{"formula": "HfVS4", "sg": "P-3m1", "case": "-2% biaxial strain in the (0001) plane", "xc": "PBE", "DOS within ~0.4 eV of EF [states/eV per atom]": 0.368, "spin polarisation near the Fermi level [%]": 61.44, "largest atomic spin magnetic moment [μ_B]": 1.298}
{"formula": "As2S3", "sg": "C2/m", "case": "on the lattice of As2Se3", "xc": "r²SCAN+rVV10", "hole eff. mass (directional harmonic avg.) [mₑ]": 0.683}
{"formula": "CdZnSSe", "sg": "Cm", "case": "+3% biaxial strain in the (010) plane", "xc": "PBE", "remark": "doubtful", "elastic strain energy [meV per atom]": 12.28}
{"formula": "delafossite PdCoO2", "sg": "R-3m", "xc": "r²SCAN", "average volume per atom [Å^3/atom]": 10.3}
{"formula": "BePbS2", "sg": "P4/mmm", "xc": "PBE", "crystal density [g cm⁻³]": 5.540, "mean NN distance [Å]": 2.740, "unit-cell edge length a [Å]": 3.916, "lattice parameter c [Å]": 5.479, "average distance from the Be site to its 6 nearest neighbors [Å]": 2.759}
{"formula": "Cd4Zn2SSe5", "sg": "P3m1", "case": "(0001) biaxial strain, ε = -1%", "xc": "PBEsol", "average electron effective mass [mₑ]": 0.07}
{"formula": "Ru3PtTiSi5", "sg": "P4mm", "xc": "MACE-MPA-0 (machine-learned potential)", "enthalpy of formation [eV atom⁻¹]": -0.51}
{"formula": "SnSi4", "sg": "Cm", "xc": "PBE", "average volume per atom [Å^3/atom]": 23.1}
{"formula": "ordered Sn0.1Si0.4Ge0.5", "sg": "Imm2", "xc": "PET-OMat-S (machine-learned potential)", "average volume per atom [Å^3/atom]": 23.3}
{"formula": "SrPd2As2", "sg": "I4/mmm", "case": "(001) biaxial strain, ε = +3%", "xc": "revTPSS", "remark": "doubtful: the k-mesh, or the interpolation on it, may be too coarse", "DOS within ~0.2 eV of EF [states/eV per atom]": 0.401}
{"formula": "zinc-blende GaAs", "sg": "F-43m", "experiment": "shear modulus = 48.7 GPa, Young's modulus = 117 GPa, C11 = 118.8 GPa (single crystal, 298 K, adiabatic), C12 = 53.4 GPa (300 K), C44 = 59.6 GPa (cubic, 298 K), Poisson's ratio = 0.24", "xc": "GFN1-xTB (tight binding)", "Hill shear modulus [GPa]": 29.52, "isotropic Young's modulus in the Voigt–Reuss–Hill (VRH) scheme [GPa]": 75.31, "elastic tensor component C11 [GPa]": 83.74, "elastic tensor component C12 [GPa]": 42.03, "elastic tensor component C44 [GPa]": 37.26, "Voigt-Reuss-Hill Poisson ratio ν_VRH": 0.276}
{"formula": "In4PAsSb2", "sg": "R3m", "xc": "SevenNet-0 (machine-learned potential)", "enthalpy of formation [eV atom⁻¹]": -0.14}
{"formula": "ZrVW", "sg": "Imma", "case": "(010) biaxial strain, ε = +2.4%", "xc": "PET-OMAD-S (machine-learned potential)", "elastic strain energy [meV per atom]": 10.64, "mean in-plane stress σ∥ (positive = tensile) [GPa]": 4.073}
{"formula": "Pb2Sn2SeSTe2", "sg": "Pm", "case": "(001) biaxial strain, ε = +1%", "xc": "PBE", "average volume per atom [Å^3/atom]": 31.3}
{"formula": "MnFe2Pt", "sg": "Pmm2", "case": "+1.5% uniaxial strain parallel to [010]", "xc": "PBE", "remark": "doubtful", "first-shell Fe bond distance (max.) [Å]": 3.064}
{"formula": "anti-CdI2-type Ag2F", "experiment": "a = 2.989 Å (anti-CdI2 type), density = 8.64 g/cm³", "xc": "PBE", "unit-cell edge length a [Å]": 3.046, "lattice parameter c [Å]": 5.790, "crystal density [g cm⁻³]": 8.379, "mean NN distance [Å]": 2.505}
{"formula": "BaCa4V5O15", "sg": "P1", "xc": "PBE+U", "largest atomic spin magnetic moment [μ_B]": 1.000}
{"formula": "ordered Sr0.5Ba0.5F2", "sg": "P4/mmm", "xc": "HSE06@PBE", "computed energy band gap [eV]": 8.45}
{"formula": "PbSnS2", "sg": "P4mm", "experiment": "PbSnS2 (teallite, Pnma): density = 6.36 g/cm³ (measured on mineral)", "xc": "rev-vdW-DF2", "crystal density [g cm⁻³]": 6.368, "mean NN distance [Å]": 2.776, "unit-cell edge length a [Å]": 5.003, "lattice parameter c [Å]": 4.064, "average distance from the S site to its 4 nearest neighbors [Å]": 2.804}
{"formula": "Ba4Ti3O10", "sg": "Cmce", "case": "external pressure of 3 GPa", "xc": "r²SCAN", "unit-cell edge length a [Å]": 5.631, "unit-cell parameter b [Å]": 5.632, "lattice parameter c [Å]": 29.11, "crystal density [g cm⁻³]": 6.137, "mean NN distance [Å]": 2.148, "minimum first-shell distance around Ba [Å]": 2.728}
{"formula": "GeO", "sg": "P4/nmm", "case": "at 0.5 GPa", "xc": "rev-vdW-DF2", "remark": "without LO-TO splitting", "top zone-centre optical mode [cm-1]": 476}
{"formula": "Zn2PBr", "sg": "R3m", "case": "(0001) biaxial strain, ε = +1%", "xc": "PBE+D3(BJ)", "remark": "without LO-TO splitting", "top zone-centre optical mode [cm-1]": 353}
{"formula": "LiCrTiO4", "sg": "Imma", "xc": "PBEsol", "first-shell Cr bond distance (max.) [Å]": 1.983}
{"formula": "cubic BaSnO3", "sg": "Pm-3m", "case": "in the unit cell of PbSnO3", "experiment": "unstrained BaSnO3 (cubic perovskite, Pm-3m): band gap = 2.99 eV (single crystal, 300 K, optical absorption)", "xc": "GW (G0W0 from PBE)", "computed energy band gap [eV]": 2.10}
{"formula": "SbB2N3", "sg": "C2/m", "xc": "rev-vdW-DF2", "enthalpy of formation [eV atom⁻¹]": -0.43}
{"formula": "bcc Co", "experiment": "Co (Fm-3m): volume = 11.13 Å³/atom (diffraction)", "xc": "PBEsol", "average volume per atom [Å^3/atom]": 10.6}
{"formula": "NiCu4", "sg": "R-3m", "xc": "PBEsol", "enthalpy of formation [eV atom⁻¹]": 0.00}
{"formula": "Cd5ZnO6", "sg": "P2/m", "xc": "r²SCAN", "remark": "doubtful", "DOS within ~0.4 eV of EF [states/eV per atom]": 0.021}
{"formula": "CaF2-type NiSi2", "xc": "PBE", "remark": "without LO-TO splitting", "top zone-centre optical mode [cm-1]": 312}
{"formula": "ZrTeSe", "sg": "P3m1", "xc": "r²SCAN", "DOS within ~0.2 eV of EF [states/eV per atom]": 0.187, "⟨vF⟩ [10⁵ m/s]": 4.060}
{"formula": "Be4I5Br3", "sg": "P1", "xc": "LDA", "hole eff. mass (directional harmonic avg.) [mₑ]": 3.239}
{"formula": "Ba3SiSe", "sg": "P3m1", "case": "in the unit cell of Sr3SiSe", "xc": "HSEsol", "computed lowest direct band-gap energy E_dir [eV]": 0.796}